Calculated properties

compound  symmetry  system  theory  remark  result  experiment
orthorhombic TaW3Al12  Immm  -  DFT-r2SCAN  -  E_f -0.20 eV per atom  -
monoclinic Cu2ZrS3  C2/m  -  DFT-r2SCAN  -  mean atomic volume 18.8 A^3/atom  -
hexagonal Zr6MnIn2  P-62m  neutral In vacancy, 27-atom cell, from the pure elements  MS-B86bl  doubtful: it includes the strain energy of another functional's geometry  ΔE_f 2.81 eV  -
tetragonal Sr2AuCu3Sn4  P-4m2  neutral Sn vacancy (site 1 of 3), 30-atom cell, from the pure elements  r²SCAN+SOC  doubtful: it includes the strain energy of another functional's geometry  ΔE_f 1.19 eV  -
trigonal In3AlN3As  P3m1  substitutional S impurity at the As site, 1 in 4  optB86b-vdW  doubtful: it includes the strain energy of another functional's geometry  ΔE_sub -1.77 eV  -
rhombohedral Sc4Ag2CuAl(11-20) surface  R-3m  4.7 Å film  HISS  -  calculated bandgap 0.00 eV  -
orthorhombic Ga2BN3(100) surface  Imm2  8.8 Å film  DFT-PBEsol  -  E_vac − E_VBM 5.45 eV  -
tetragonal dinickel boride (Ni2B)  I4/mcm  -  r²SCAN+rVV10  -  D(E) averaged from about 0.4 eV below to about 0.4 eV above E_F 0.614 states/eV per atom  -
In2Ga5P7  Cm  -  DFT-r2SCAN  -  unit-cell edge length a 13.08 Å; b lattice parameter 3.938 Å; c-axis lattice parameter 11.86 Å  -
hexagonal MgPbSSe  P-6m2  -  M08-SO  -  calculated max. energy gap near E_F 2.952 eV; calculated HOMO-LUMO gap 2.952 eV  -
tetragonal SrRhGe3(100) surface  I4mm  4.4 Å film  DFT-PBEsol  -  surface energy per unit area 1.01 J m⁻²  -
cubic CrFeSi(110) surface  F-43m  16.8 Å film  DFT-HSE06  doubtful: it includes the strain energy of another functional's geometry  surface energy per unit area 3.12 J m⁻²  -
orthorhombic MgCdSTe  Pmm2  neutral antisite S on the Te sublattice, 32-atom cell, from the pure elements  DFT-r2SCAN  -  ΔE_f -0.86 eV  -
monoclinic Ir2Cu3Al5  C2/m  -  r²SCAN+SOC  -  D(E) averaged from about 0.4 eV below to about 0.4 eV above E_F 0.298 states/eV per atom  -
CsAu3S2  P-3m1  P substituting for S, 1 in 12  r²SCAN+D3(BJ)-ATM  doubtful: it relaxed to a cell whose proportions differ from the given one's by over 8%  ΔE_sub 1.52 eV  -
monoclinic InAlS3  C2/m  neutral native Al interstitial, 30-atom cell  M05  doubtful: a hybrid seldom loses a moment, so this one has probably kept a false state from its start  calculated max. energy gap near E_F 1.438 eV; calculated HOMO-LUMO gap 0.000 eV; net spin magnetisation per cell 0.000 μ_B; largest single-site spin moment (m_max) 0.000 μ_B  -
WMoS4  Amm2  V substituting for W, 25% V  HSE06+D3(BJ)  -  calculated max. energy gap near E_F 1.084 eV; calculated HOMO-LUMO gap 0.000 eV  undoped WMoS4 (alloy, P63/mmc): band gap = 1.4 eV (photoluminescence at ambient conditions)
tetragonal NiPd5Fe2  I4/mmm  -  PET-OMat-S (machine-learned potential)  -  E_f -0.08 eV per atom  -
tetragonal HfTi2C2N(110) surface  I4mm  6.6 Å film  r²SCAN+SOC  -  D(E) averaged from about 0.2 eV below to about 0.2 eV above E_F 0.263 states/eV per atom  -
tetragonal NbRuCu  I4mm  -  DFT-PBEsol  -  D(E) averaged from about 0.2 eV below to about 0.2 eV above E_F 0.717 states/eV per atom; ⟨v_F⟩ 2.081 10⁵ m/s; shear modulus (VRH average) 61.04 GPa; E_Hill 167.7 GPa; elastic stiffness coefficient c11 261.6 GPa; elastic stiffness coefficient c12 238.0 GPa  -
triclinic HMnCl3  P-1  two-dimensional crystal, 2 layers  r²SCAN+rVV10  not the ground state  cleavage energy E_cl 0.17 J m⁻²  -
rhombohedral Ir2CoAl4(0001) surface  R-3m  13.3 Å film  BEEF-vdW  -  D(E) averaged from about 0.2 eV below to about 0.2 eV above E_F 0.537 states/eV per atom  -
hexagonal Hf3Zr3GaBi2  P-62m  -  HSE12s  -  calculated bandgap 0.00 eV  -
β-Li3TaO4  C2/c  Co substituting for Li (site 3 of 3), 1 in 12  DFT-r2SCAN  -  calculated max. energy gap near E_F 1.926 eV; calculated HOMO-LUMO gap 1.926 eV  undoped Li3TaO4 (C2/c): smallest direct gap = 4.85 eV (diffuse reflectance)